We ran SOGGA on Co substituting for Cu in 3R β-CuCNS (R3m) (25% Co) (remark: doubtful) and found that its computed widest gap near the Fermi level is 1.079 eV. In experiments on undoped CuCNS (beta, hexagonal (rhombohedral), R3m), the band gap is 3.6 eV (powder, UV-visible absorption). We ran HISS on a neutral V_{S} center (site 1 of 6) in ordered HgS0.75Se0.25 (No. 156) (48 atoms per supercell) and found that its computed widest gap near the Fermi level is 0.862 eV and its computed gap between filled and empty levels is 0.862 eV. When an I_{Cl} center in BrCdCl2Cs (No. 123) (1 of 12 replaced) is calculated with hybrid DFT (HSE06), the computed widest gap near the Fermi level is 2.190 eV and the computed gap between filled and empty levels is 2.190 eV. When Cd2HgMg3Te6 (No. 156) is calculated with hybrid DFT (HSE06), the computed widest gap near the Fermi level is 1.341 eV and the computed gap between filled and empty levels is 1.341 eV.